Computed values

crystal & symmetry & system & functional & remark & result & experimental value \\
\hline
Si2CGe & R3m & -1.5% uniaxial strain along [0001] & PBE & - & average Poisson strain 0.808 % & - \\
Ga₂PSb & R-3m & - & PBEsol & - & N(E) within ~0.2 eV of E_F 0.421 states/eV per atom; avg. Fermi velocity v_F 9.586 10⁵ m/s & - \\
O₆RuSnSr₂ & I4/m & biaxially strained by +0.5% in the (100) plane & BLYP & not the ground state & N(E) within ~0.2 eV of E_F 0.438 states/eV per atom; spin polarization ratio near the Fermi energy -99.53 %; highest spin magnetic moment among all atomic sites 1.359 μB & - \\
ZnAl2CGe & P3m1 & at 4 GPa & rSCAN & - & N(E) within ~0.2 eV of E_F 0.365 states/eV per atom & - \\
BBrN₂Sr₂ & R-3m & - & PET-OMat-S (machine-learned potential) & - & average volume per atom 22.2 Å³ per atom & - \\
Ge₂Si & I-4m2 & (001) plane strained biaxially by +2%, remaining dimensions unchanged & MACE-MPA-0 (machine-learned potential) & - & strain energy 9.044 meV per atom; mean in-plane normal stress in the tension-positive convention 3.100 GPa & - \\
FeCo2Ni3 & P4mm & - & LDA & - & total magnetic moment per atom 1.23 μB/atom & - \\
ZrSiO4 & I41/amd & +1.5% biaxial strain in the (001) plane & HSE06@PBE & - & computed band gap E_g 6.76 eV & unstrained ZrSiO4 (I41/amd): band gap 7.1 eV (estimate from synchrotron-excited luminescence spectra) \\
MnPtS₂ & C2/m & - & PBE & - & E_f -0.36 eV/atom & - \\
CdTe₂Zn & P3m1 & biaxially strained by -0.8% in the (0001) plane & PBEsol & - & hole conductivity effective mass (directional harmonic mean) 0.203 m_e; strain energy 1.242 meV per atom; mean in-plane normal stress in the tension-positive convention -0.712 GPa & - \\
trigonal indium sulphide & P-3m1 & biaxially strained by +2% in the (0001) plane & GLLB-SC & - & computed smallest direct gap 1.870 eV & unstrained In2S3 (β, I41/amd): smallest direct gap 2.03 eV (300 K, optical) \\
Na2In2S3 & C2/m & -0.8% biaxial strain in the (010) plane & PET-MAD-S 1.6 (machine-learned potential) & - & average volume per atom 24.3 Å³ per atom & - \\
tetragonal diruthenium trisilicide & P-4c2 & uniaxial [001] strain of -3% & PET-MAD-S 1.6+D3(BJ) (machine-learned potential) & - & average volume per atom 13.3 Å³ per atom & unstrained Ru2Si3 (P-4c2): volume 13.47 Å³/atom (diffraction) \\
Cd₃SeTe₂ & P3m1 & - & PBEsol & - & E_f -0.42 eV/atom & - \\
AlCo₂Fe & Cmmm & - & PBEsol & - & N(E) within ~0.4 eV of E_F 0.512 states/eV per atom; spin polarization ratio near the Fermi energy -7.18 %; highest spin magnetic moment among all atomic sites 2.744 μB; configurational energy relative to the ordered Cmmm structure containing 50% unlike pairs -3.080 meV per atom & CoFe0.5Al0.5 (Pm-3m): ordered moment 2.68 μB (film, 10 nm, for Fe, 300 K, XMCD sum rules) \\
KVOTe & Pmm2 & - & SevenNet-0 (machine-learned potential) & doubtful: it relaxed to a cell whose proportions differ from the given one's by over 8% & min. optical phonon freq. at Γ (imag. as negative) 35.12 cm^-1 & - \\
MgO₂Zn & P4mm & - & LDA & - & computed smallest direct gap 2.914 eV & MgO2Zn (alloy, P63mc): band gap 4.5 eV (film) \\
germanium monoselenide & - & two-dimensional (2D) nanosheet, biaxial in-plane strain ε = +3% & PBE & - & ionization potential (IP) 5.25 eV & - \\
Ag₂Au₃Sn & C2/m & (001) plane strained biaxially by -1.5%, remaining dimensions unchanged & PBEsol & - & N(E) within ~0.2 eV of E_F 0.218 states/eV per atom; strain energy 8.211 meV per atom; mean in-plane normal stress in the tension-positive convention -5.155 GPa & - \\
Al₃O₆Sc & Cm & - & PBEsol & - & computed band gap E_g 3.44 eV & - \\
lithium tetrachlorogallate & C2/m & uniaxial [010] strain of +1.5% & HSE06@PBE & - & computed band gap E_g 4.53 eV & - \\
Al₂CoNi₂Ti & Amm2 & - & PBE & - & theoretical density 6.084 g/cm³; average nearest-neighbor distance 2.471 Å; lattice parameter a 3.843 Å; cell length b 3.792 Å; c-axis lattice parameter 10.42 Å; mean Ni-site bond distance (CN = 12) 2.617 Å & - \\
Cs₂I₆PbSn & P4/m & - & PET-OMAD-S (machine-learned potential) & - & average volume per atom 45.9 Å³ per atom & - \\
MoO₆Te & - & two-dimensional (2D) nanosheet & PBE & - & N(E) within ~0.2 eV of E_F 0.206 states/eV per atom & - \\